DFT results

We ran r²SCAN on Na₃CoAl₂O₆ [C2/m, #12] and found that its net magnetization is 0.00 Bohr magnetons per atom. We ran r2SCAN+U on Na₅Ti₃O₈ [F222, #22] and found that its ΔH_f is -2.64 eV atom⁻¹. We ran r2SCAN+rVV10 on CH9P2O2N [P1] and found that its net magnetization is 0.00 Bohr magnetons per atom. We ran HSEsol on Li₂SrAs₂ [P2₁/m, #11] and found that its density is 4.19 g/cc and its formation energy with respect to competing phases is 55 meV/atom. When Li₂MgSnSe₄ [I4̄, #82] is calculated with r2SCAN+rVV10, the theoretical energy gap is 2.28 eV. Experimentally, Li2MgSnSe4 (orthorhombic diamond-like, Pmn21) has a band gap of 2.62 eV (powder, 300 K, UV-vis-NIR diffuse reflectance). When TmMn₂Ge [Cmcm, #63] is calculated with r²SCAN, the mean atomic volume is 18.2 Å3/atom. We ran HSE on RuPSe [P21/c] and found that its theoretical min. direct gap is 2.18 eV. When MgZrF6 [Fm-3m] is calculated with r2SCAN+rVV10, the net magnetization is 0.00 Bohr magnetons per atom.